Computed values

HgSr [Pm-3m] by PBE+D3 → compression modulus 31 GPa
CaCdF4 [P4/mmm], -1.6% biaxial strain in the (100) plane by LDA → theoretical minimum direct energy gap 4.247 eV
Ge2NiRu [P21], +3% biaxial strain in the (010) plane by GGA-PBE → unit cell dimension a 4.899 Å, b lattice parameter 4.697 Å, c-axis length 4.956 Å, D_calc 8.883 g cm⁻³, mean nearest-neighbour distance 2.447 Å, smallest first-neighbour distance of ruthenium 2.470 Å
Ag5Sn2Zr [Pmm2], -1% biaxial strain in the (100) plane by GGA-PBEsol → density of states within about 0.2 eV of the Fermi energy 0.440 states/eV per atom, energy relative to the unstrained structure 1.918 meV atom⁻¹, mean in-plane stress σ∥ (positive = tensile) -1.652 GPa
Ni2PdPt [R-3m] by GGA-PBE → net magnetic moment μ 0.53 Bohr magnetons per atom
PdRuSc [Imma] by MACE-MPA-0 (machine-learned potential) → ΔEf -0.45 eV atom⁻¹
TiIr3O8 [Cmmm] by GGA-PBEsol → ΔEf -1.42 eV atom⁻¹
rock-salt InN by GGA-PBE → V/N 13.0 Å3/atom [expt.: InN (P63mc): volume = 15.39 Å³/atom (diffraction)]
anatase O2Ti [I41/amd], +3% shear strain between [100] and [001] by GGA-PBEsol → energy relative to the unstrained structure 1.461 meV atom⁻¹, shear component of the stress tensor 1.389 GPa
AlH3 [Pnnm], +2% uniaxial strain along [100] by HSE06@PBE → theoretical bandgap energy 4.18 eV [expt.: unstrained AlH3 (R-3c): optical gap = 3.72 eV (powder, UV-vis diffuse reflectance absorption edge)]
cubic NaO3Ta, -3% uniaxial strain along [001] by GGA-PBE → D_calc 6.771 g cm⁻³, mean nearest-neighbour distance 2.128 Å, smallest first-neighbour distance of sodium 2.780 Å, largest Na–ligand distance in the first coordination shell 2.828 Å, mean strain normal to the load axis 0.423 % [expt.: unstrained NaO3Ta (perovskite type, Pnma): density = 7.119 g/cm³ (X-ray cell volume)]
NiPdSi2 [Pmn21], +2% biaxial strain in the (010) plane by GGA-PBE → V/N 14.1 Å3/atom
Al2CoNi [P4/mmm] by GGA-PBEsol → unit cell dimension a 2.827 Å, c-axis length 5.755 Å, D_calc 6.194 g cm⁻³, mean nearest-neighbour distance 2.457 Å, smallest first-neighbour distance of cobalt 2.451 Å, largest Co–ligand distance in the first coordination shell 2.451 Å
Ga3SSe2, 2D sheet by HSE06@PBE → electron affinity χ 3.67 eV
Ag2VOF5 [P31] by PBE+U → net magnetic moment μ 0.00 Bohr magnetons per atom
HgLi [P-6m2] by GGA-PBE → ΔEf -0.26 eV atom⁻¹ [expt.: HgLi (Pm-3m): formation enthalpy = -20.8 kcal/mol]
AlGa3InN5 [Cm] by SevenNet-l3i5+D3(BJ) (machine-learned potential) → ΔEf -0.65 eV atom⁻¹
ordered WS0.75Se1.25 [P3m1], +2% biaxial strain in the (0001) plane by PET-OMat-S+D3(BJ) (machine-learned potential) → energy relative to the unstrained structure 11.23 meV atom⁻¹, mean in-plane stress σ∥ (positive = tensile) 4.605 GPa
ordered Ge0.25Si0.75O2 [Immm] by HSE06 → theoretical minimum direct energy gap 6.011 eV
ordered AlP0.25As0.75 [Cm] by GGA-PBEsol (remark: doubtful) → conduction-band effective mass 0.34 m0
MoS4Sn, 2D sheet by GGA-PBE → density of states within about 0.2 eV of the Fermi energy 0.385 states/eV per atom
Al2O3 [R3m] by GGA-PBE → unit cell dimension a 3.035 Å, c-axis length 17.50 Å, D_calc 3.639 g cm⁻³, mean nearest-neighbour distance 1.883 Å, smallest first-neighbour distance of oxygen 1.752 Å, largest O–ligand distance in the first coordination shell 2.006 Å [expt.: Al2O3 (phase not stated): density = 3.97 g/cm³ (298 K, fibers)]
Rb2PbCdCl6 [P4/mmm], at 1.5 GPa by GGA-PBE → theoretical minimum direct energy gap 2.178 eV
CrMnO4 [Cmmm], -2.25% uniaxial strain along [100] by GGA-PBEsol → density of states within about 0.2 eV of the Fermi energy 0.338 states/eV per atom, spin polarization around the Fermi energy -63.37 %, maximum site-projected spin moment 2.115 μ_B, energy relative to the unstrained structure 7.124 meV atom⁻¹, tension-positive uniaxial stress -11.16 GPa